Ga1 La3 O1(110) in P4/mmm, #123, 8.0 Å thick film; GGA-PBEsol; electronic density of states near the Fermi level (within about 0.2 eV) 0.739 states/eV per atom
TaMoN in P4/nmm, Hf substituting for Mo, 1 in 8; GGA-PBEsol; electronic density of states near the Fermi level (within about 0.4 eV) 0.341 states/eV per atom
Cu7 Zn2, film with its surfaces parallel to the (10-10) planes, thickness ~12 Å, Ag replacing the outermost Cu atoms; rev-vdW-DF2; electronic density of states near the Fermi level (within about 0.2 eV) 0.350 states/eV per atom
ordered Hf0.5Zr0.5VS4 in C2/m, #12; r2SCAN+D3(BJ); formation energy from the elements -1.42 eV per atom
Al2 Se4 Zn1(101) in I-42m, #121, 4.9 Å thick film; LDA; ionization potential 6.35 eV
Ca1 La2 P1(11-20) in R-3m, #166, 6.0 Å thick film; HISS+SOC; electron work function 2.66 eV
Ir2 Pd1 Y3 in C2/m, #12, Ni on the Pd site (Ni_Pd), site fraction 1/4; HSE; substitution energy E_sub 1.34 eV
Cu3 N1 in Pm-3m, #221, Sc on the Cu site (Sc_Cu), site fraction 1/24; r²SCAN; length of lattice vector a 3.811 Å; average nearest-neighbor distance at the 2-coordinate dopant site 2.030 Å; ΔV_atom/V_atom 1.746 %
Ca1 Ga1 La1 Si1 in Amm2, #38, neutral He interstitial defect (He_i), 28-atom simulation cell, with respect to the elemental phases; N12 (remark: doubtful: it includes the strain energy of another functional's geometry); formation energy 0.92 eV
Fe3 La1 Ta2(110) in P4/mmm, #123, 8.6 Å thick film; GGA-PBEsol; surface formation energy 1.99 J m-2
VPd3 in Pm-3m; GGA-PBEsol (remark: not the ground state); electronic density of states near the Fermi level (within about 0.4 eV) 1.001 states/eV per atom; spin polarization P close to the Fermi level 76.00 %; polycrystalline shear modulus in the Voigt-Reuss-Hill approximation 98.21 GPa; polycrystalline Young's modulus (Hill) 255.3 GPa; C11 301.0 GPa; C12 168.0 GPa [lab value: VPd3 (I4/mmm): shear modulus = 75.5 GPa (ultrasonic sound velocities at 10 MHz)]
F6 In1 Sc1 Sn1 in P3, #143; HSE12s; computed minimum vertical band gap 4.308 eV
Ru3Sn7 in Im-3m, In substituting for Sn (7-fold site), 1 in 28; r²SCAN; length of lattice vector a 9.404 Å; average nearest-neighbor distance at the 7-coordinate dopant site 2.899 Å; ΔV_atom/V_atom -0.035 %
Al2GeO5 in Cmcm; r²SCAN; volume 9.9 Å³ per atom
MnZn12 in Im-3; r²SCAN; D_calc 7.184 g/cm^3; average nearest-neighbor distance ⟨dNN⟩ 2.643 Å; length of lattice vector a 7.294 Å; mean Zn–neighbor distance (11 nearest neighbors) 2.725 Å
Cr1 N4 Ti2 Zr1 in P4/mmm, #123, neutral Ti-on-Zr antisite (Ti_Zr), periodic cell with 32 atoms; r2SCAN+rVV10; electronic density of states near the Fermi level (within about 0.4 eV) 0.406 states/eV per atom; spin polarization P close to the Fermi level 3.31 %; largest single-site spin moment (m_max) 2.669 μB
AuAg2 in I4/mmm, Pt substituting for Ag, 1 in 18; r²SCAN; length of lattice vector a 2.891 Å; cell length c 12.35 Å; average nearest-neighbor distance at the 12-coordinate dopant site 2.885 Å; ΔV_atom/V_atom -0.724 %
ordered AlP0.5Sb0.5 in Pmc21, #26, Zn on the Al site (Zn_Al) (site 2 of 2), site fraction 1/16; N12; substitution energy E_sub 0.59 eV
MgZr3 in Pmmn, neutral Mg vacancy, 32-atom cell; HSE; electronic density of states near the Fermi level (within about 0.4 eV) 0.860 states/eV per atom
Al1 Cu4 Ga1 Y1 in I-4m2, #119; GGA-PBEsol; volume 14.5 Å³ per atom
Al1 Mg2 Na1 S4 in I-42m, #121; PET-MAD-S 1.6 (machine-learned potential); K0 52 GPa
W1 Zn6 in Fm-3m, #225, Ta on the W site (Ta_W), site fraction 1/4; HSE; substitution energy E_sub 0.15 eV
N2 S1 Se1 Te1 Y4 in Cm, #8; GLLB-SC; me* 0.76 mₑ
SrMgPt2Sn in I-4m2, (100) surface, 4.3 Å film; HSE (remark: doubtful); electronic density of states near the Fermi level (within about 0.2 eV) 0.583 states/eV per atom